Computed values

Zr3Hf3N4 in Cm, -2% [001] uniaxial strain
functional: PET-OMat-S (machine-learned potential)
volume per atom: 14.1 Å³/atom

MnInO3 in R3m
functional: PBE
remark: not the ground state
volume per atom: 12.2 Å³/atom

AlCl3 in C2/m
functional: PBE+D3(BJ)
volume per atom: 22.5 Å³/atom
measured: volume = 22.09 Å³/atom (diffraction)

Zr2TiHfO8 in Immm
functional: RPBE
volume per atom: 12.6 Å³/atom

AlB2-type CrB2 in P6/mmm, at 16 GPa
functional: MACE-MPA-0 (machine-learned potential)
volume per atom: 7.1 Å³/atom
measured: CrB2 (P6/mmm) at ambient pressure: volume = 7.82 Å³/atom (diffraction)

Li3AuNi2O4 in Fddd
functional: PBE+U
volume per atom: 11.7 Å³/atom

ZnMgO2 in P3m1, -2% equibiaxial strain in (0001)
functional: rigid-ion Morse (force field)
volume per atom: 11.7 Å³/atom

Ni2CaO4 in I41/a, +1.2% equibiaxial strain in (001)
functional: PBEsol
volume per atom: 10.8 Å³/atom

K3CsCl4 in Pm-3m
functional: PBE
volume per atom: 36.2 Å³/atom

PbInAg7Au in Pm
functional: vdW-DF-C09
volume per atom: 18.7 Å³/atom

Zn2AsBr in R3m, +0.75% [11-20] uniaxial strain
functional: LDA
volume per atom: 23.6 Å³/atom

CrMo3N4 in P-3m1
functional: PBEsol
volume per atom: 9.3 Å³/atom

4H-copper in P63/mmc, +1% [11-20] uniaxial strain
functional: PBEsol
volume per atom: 11.3 Å³/atom
measured: unstrained Cu (Fm-3m): volume = 11.50 Å³/atom (diffraction)

Ca2BaS3 in P-3m1
functional: PBEsol
volume per atom: 25.3 Å³/atom

CuAu-ordered AlGaN2, -2% equibiaxial strain in (001)
functional: SCAN
volume per atom: 10.8 Å³/atom

SiGeO4 in Cmmm, -0.75% biaxial strain in the (001) plane
functional: rigid-ion Morse (force field)
volume per atom: 8.8 Å³/atom

WMo in Cmme, -1.5% biaxial strain in the (001) plane
functional: PBEsol
volume per atom: 15.2 Å³/atom

Sc2AlN3 in P-3m1
functional: PBEsol
volume per atom: 10.2 Å³/atom

AlNb4C3 MAX phase, at 2 gigapascals
functional: PBEsol
volume per atom: 12.6 Å³/atom

ZrAl2MgO6 in R32
functional: rigid-ion Morse (force field)
volume per atom: 9.5 Å³/atom

Cd2SSe in P3m1
functional: LDA
volume per atom: 26.0 Å³/atom

PbNbBa2O6 in P4/mmm
functional: MACE-MPA-0 (machine-learned potential)
volume per atom: 16.2 Å³/atom

In3ScC3 in P63/mmc
functional: PBE
volume per atom: 15.8 Å³/atom

Ni3Pt4Fe3Mn2 in Amm2, +3% [001] uniaxial strain
functional: MACE-MPA-0 (machine-learned potential)
volume per atom: 13.5 Å³/atom

NbTiN2 in C2/m
functional: AM05
volume per atom: 9.9 Å³/atom

RuVSi in F-43m
functional: LDA
volume per atom: 14.9 Å³/atom

Hg2ZnTe3 in C2, +0.5% uniaxial strain along [001]
functional: PET-OMat-S (machine-learned potential)
volume per atom: 31.8 Å³/atom

MnCd3O4 in Pm-3m, -4.5% [001] uniaxial strain
functional: PET-OMat-S (machine-learned potential)
volume per atom: 13.1 Å³/atom

Nb2Se5 in I4/mmm
functional: r2SCAN
volume per atom: 39.7 Å³/atom

C in Fmmm, +1% uniaxial strain along [100]
functional: rev-vdW-DF2
volume per atom: 8.9 Å³/atom
measured: unstrained C (Fmmm): volume = 8.74 Å³/atom (diffraction)

Ga2CO in P-6m2
functional: PBE
volume per atom: 12.0 Å³/atom

In4NP2As in Amm2, at 8 GPa
functional: PET-OMat-S (machine-learned potential)
volume per atom: 22.0 Å³/atom